Simulation summary

We ran GW (G0W0@HSE06) on Al1 As5 Ga2 In2 (No. 160) and found that its calculated band gap is 1.07 eV.
When Br4 Cl1 I1 Lu2 (No. 1) is calculated with rVV10, the calculated band gap is 3.26 eV.
When CaInAl (P-62m) is calculated with DFT-LDA, the calculated band gap is 0.00 eV.
We ran GGA-PBEsol on C1 Pb1 Si4 (No. 44) (-3.6% strain applied along the [010] axis) and found that its calculated band gap is 0.00 eV.
When CdHe2TiF6 (Fm-3m) is calculated with HSE06 hybrid DFT, the calculated band gap is 7.14 eV.
We ran HSE06 hybrid DFT on C1 Hf1 Zr2 (No. 65) and found that its calculated band gap is 0.00 eV.
We ran HSE06 hybrid DFT on Ni3 Si3 Ti2 Zr1 (No. 156) and found that its calculated band gap is 1.00 eV.
When TaMoS3Te (P3m1) is calculated with r²SCAN+rVV10, the calculated band gap is 0.00 eV.
We ran GGA-PBEsol on Ag3 Cu2 Mg3 (No. 189) (in the unit cell of Mg3Pd2Ag3) and found that its calculated band gap is 0.00 eV.
When B2 O4 S1 Se1 Y2 (No. 8) is calculated with evGW0@r²SCAN, the calculated band gap is 4.80 eV.
When Sc3C2 (R-3m) is calculated with HISS, the calculated band gap is 0.00 eV.
When Ge1 Sr1 Te2 (No. 166) (in the unit cell of CaGeTe2) is calculated with DFT-LDA, the calculated band gap is 1.43 eV.
Measurements on Cs1 I1 O3 (R3m) find a band gap of 4.2 eV (powder). When Cs1 I1 O3 (No. 31) is calculated with PBE0-1/3+SOC, the calculated band gap is 5.82 eV.
We ran TM on HfSn3O8 (Pmmm) and found that its calculated band gap is 1.91 eV.
Experiment gives Mg3 N2 (anti-bixbyite, Ia-3) a band gap of 2.8 eV. We ran HSE06 hybrid DFT on Mg3 N2 (No. 164) and found that its calculated band gap is 2.83 eV.
When Al3 As1 P2 (No. 156) is calculated with HSE06 hybrid DFT, the calculated band gap is 2.05 eV.
Measurements on unstrained Al4SiC4 (hexagonal wurtzite-type Al4SiC4, P63mc) find a band gap of 2.5 eV (phase modulated spectroscopic ellipsometry). We ran GGA-PBEsol on hexagonal Al4SiC4 (uniaxial [1-100] strain of +3%, laterally clamped) and found that its calculated band gap is 0.86 eV.
Experimentally, MgBi2O6 (P42/mnm) has an optical gap of 1.8 eV (at an unstated temperature, on a degenerate n-type polycrystal). We ran r²SCAN+SOC on trirutile MgBi2O6 ((001) plane strained biaxially by +1%, remaining dimensions unchanged) (remark: doubtful: the gap is so narrow that the bands may be crossed or inverted) and found that its calculated band gap is 0.06 eV.
We ran HSE06 hybrid DFT on Ga7Sb5As2 (R3m) (at 1 GPa) and found that its calculated band gap is 0.25 eV.
Experiment gives Ge1 Te2 (amorphous) an optical gap of 0.85 eV (film, as-deposited by vacuum evaporation, Tauc plot). We ran r2SCAN meta-GGA on Ge1 Te2 (No. 152) and found that its calculated band gap is 0.51 eV.
When Cd2 Hg2 S1 Se1 Te2 (No. 38) is calculated with optB88-vdW, the calculated band gap is 0.00 eV.
When Ca2N2S (C2/c) is calculated with OFR2, the calculated band gap is 0.00 eV.
We ran DD-PBE0 on Ca1 F8 Sr3 (No. 221) and found that its calculated band gap is 12.15 eV.
When Ag1 Ca2 I1 O6 (No. 146) (+3% strain applied along the [1-100] axis) is calculated with evGW0@r²SCAN, the calculated band gap is 3.65 eV.
When tialite (Al2TiO5) (-2.4% strain applied along the [010] axis) is calculated with B1WC, the calculated band gap is 4.51 eV.
When Cu4 Hf1 Sc1 (No. 123) is calculated with SOGGA, the calculated band gap is 0.00 eV.
When AgCuIn2Te4 (I-4) is calculated with HSE06 hybrid DFT, the calculated band gap is 0.93 eV.
When Sc4PAsBiSb (P2/m) is calculated with r2SCAN meta-GGA, the calculated band gap is 0.00 eV.
As measured, Zn0.8Mg0.2O (alloy, wurtzite, P63mc) has an optical gap of 3.75 eV (film, 300 K, nominal composition, Mg fraction 0.1725 by EDX, Tauc plot of absorption). When Mg1 O5 Zn4 (No. 119) is calculated with r²SCAN+rVV10, the calculated band gap is 1.52 eV.
We ran r²SCAN-L on Ga1 Nb2 Ti1 (No. 123) and found that its calculated band gap is 0.00 eV.
We ran B1WC on Ga5 In3 S3 Se5 (No. 156) ((0001)-plane biaxial strain: +0.75%) and found that its calculated band gap is 1.43 eV.
We ran GFN1-xTB (tight binding) on As1 B4 P2 Sb1 (No. 38) and found that its calculated band gap is 1.09 eV.